HSE gives IrTeS2 (C2/m) a V/N of 21 Å³ per atom. MACE-MPA-0+D3(BJ) (machine-learned potential) gives In2AlBAs4 (Amm2) (+1.5% biaxial strain in the (001) plane) a V/N of 23 Å³ per atom. r²SCAN predicts that Al2GaYN4 (Pmm2) (+2.4% [010] uniaxial strain) has a V/N of 12 Å³ per atom. GGA-PBEsol gives MgHgS2 (R-3m) a V/N of 24 Å³ per atom. GGA-PBEsol predicts that ZrSb2 (I4/mcm) has a V/N of 24 Å³ per atom. When ZrSb2 (Pnnm) is measured, the volume is 24.13 Å³/atom (diffraction). r²SCAN+D3(BJ)-ATM gives Cu2Pd (C2/m) (+2.4% [100] uniaxial strain) a V/N of 13 Å³ per atom. GGA-PBEsol gives CuAuSrSi2 (F222) a V/N of 18 Å³ per atom. BLYP gives Zn3CdMgTe5 (R3m) a V/N of 34 Å³ per atom. GGA-PBEsol predicts that IrCoNb10 (C2/m) has a V/N of 17 Å³ per atom. r²SCAN gives Cd4HgSTe4 (R3m) a V/N of 33 Å³ per atom. r²SCAN predicts that AsTaO4 (Cmc21) has a V/N of 13 Å³ per atom. SCAN gives RbIBr2 (P63/mmc) a V/N of 54 Å³ per atom. PET-OMAD-S (machine-learned potential) predicts that Co2RuSi3 (P4/mmm) has a V/N of 11 Å³ per atom. HISS+SOC predicts that As3AlN3P (P3m1) has a V/N of 18 Å³ per atom. PET-OMat-S (machine-learned potential) predicts that Ti3As4 (I-43d) has a V/N of 17 Å³ per atom. MACE-MPA-0 (machine-learned potential) gives KGeSb (P63mc) a V/N of 32 Å³ per atom. r²SCAN predicts that WTiC (Pmn21) has a V/N of 12 Å³ per atom. GGA-PBEsol predicts that Fr2TlInCl6 (Fm-3m) has a V/N of 33 Å³ per atom. GGA-PBEsol gives NaTlS5 (Cm) a V/N of 24 Å³ per atom. r²SCAN predicts that PtK2P2 (Cmcm) has a V/N of 26 Å³ per atom. LAK gives GeSiN2O (Cm) a V/N of 13 Å³ per atom. HISS gives EuC2 (I4/mmm) a V/N of 18 Å³ per atom. Experiment gives EuC2 (C2/c) a volume of 18.70 Å³/atom (298 K, diffraction). r²SCAN+SOC gives ZnWNbTa (I4/mmm) a V/N of 16 Å³ per atom. PET-OMat-S (machine-learned potential) predicts that In4Na2I3Cl3 (C2) has a V/N of 34 Å³ per atom. r²SCAN predicts that Ba2ScBiO6 (R-3) (remark: doubtful) has a V/N of 15 Å³ per atom. revPBE0 predicts that VSnHf2O8 (Cmm2) has a V/N of 12 Å³ per atom. optB88-vdW gives AlCo2Ta (Fm-3m) (-2.25% equibiaxial strain in (001)) a V/N of 13 Å³ per atom. HSE predicts that AgHgAlTe3 (Cm) has a V/N of 32 Å³ per atom. MACE-MPA-0 (machine-learned potential) gives VY4P2Se (P2/m) a V/N of 24 Å³ per atom. MACE-MPA-0+D3(BJ) (machine-learned potential) predicts that LaYMo2N6 (Pm) (+1.2% uniaxial strain along [001]) has a V/N of 16 Å³ per atom. GGA-PBEsol predicts that Cs2FrI3Cl6 (C2/m) has a V/N of 35 Å³ per atom. SevenNet-0 (machine-learned potential) predicts that ordered Mo0.5W2.5Co (P-4m2) has a V/N of 15 Å³ per atom.